Computed values

BaCaHfTiO6 [F-43m] by r²SCAN -> atomic volume 13.1 Å³/atom
W2MoN3 [P-6m2], (0001)-plane biaxial strain: -2% by PET-MAD-S 1.6 (machine-learned potential) -> atomic volume 9.8 Å³/atom
brookite TiO2 [Pbca], -3% [010] uniaxial strain by GGA-PBE -> atomic volume 10.9 Å³/atom; vs measured: unstrained TiO2 (Pbca): volume = 10.72 Å³/atom (diffraction)
HfSSe [R3m], +2% [1-100] uniaxial strain by GGA-PBE -> atomic volume 25.1 Å³/atom